Computed values

ordered InSe0.5S0.5 (R3m, no. 160) / PBEsol+D3(BJ) / formation energy per atom -0.52 eV atom⁻¹
Ni3Pb2Se2 shandite / DFT (LDA) (remark: doubtful: it includes the strain energy of another functional's geometry) / formation energy per atom -0.26 eV atom⁻¹
LiCd2P2 (I4/mmm, no. 139) / DFT (PBEsol) / formation energy per atom -0.02 eV atom⁻¹
Ag2InAu (P4/mmm, no. 123) / DFT (PBEsol) / formation energy per atom -0.11 eV atom⁻¹
HfTi3C4 (Pm-3m) / DFT (PBE) / formation energy per atom -0.86 eV atom⁻¹
TiWMoC2 (R3m, no. 160) / r2SCAN+SOC (remark: doubtful: it includes the strain energy of another functional's geometry) / formation energy per atom -0.28 eV atom⁻¹
L12 Pt3Sn (Pm-3m) / PET-OMAD-S (machine-learned potential) / formation energy per atom -0.40 eV atom⁻¹; vs experiment: formation enthalpy -200 kJ/mol (give or take 0.022, at 298 K, by direct calorimetry)
ZnCSe3 (R-3c, no. 167) / MACE-MPA-0 (machine-learned potential) / formation energy per atom 0.23 eV atom⁻¹
NiPt3Al4 (Im-3m, no. 229) / DFT (LDA) / formation energy per atom -0.86 eV atom⁻¹
SrSnP (P4/nmm, no. 129) / RPBE (remark: doubtful: it includes the strain energy of another functional's geometry) / formation energy per atom -0.79 eV atom⁻¹
calcium hexafluoroplumbate (Fm-3m, no. 225) / DFT (LDA) / formation energy per atom -2.87 eV atom⁻¹
ordered Ta0.75Nb0.25C (Pm-3m, no. 221) / PET-OMAD-S (machine-learned potential) / formation energy per atom -0.68 eV atom⁻¹
Ti2CGe MAX phase (P6_3/mmc, no. 194) / DFT (PBEsol) / formation energy per atom -0.91 eV atom⁻¹
BeSSe4 (I-4, no. 82) / DFT (PBEsol) / formation energy per atom 0.03 eV atom⁻¹
SbAuPdSn (P3m1, no. 156) / DFT (r2SCAN) / formation energy per atom -0.28 eV atom⁻¹
W2CoB2 (Immm, no. 71) / PET-OMat-S (machine-learned potential) / formation energy per atom -0.46 eV atom⁻¹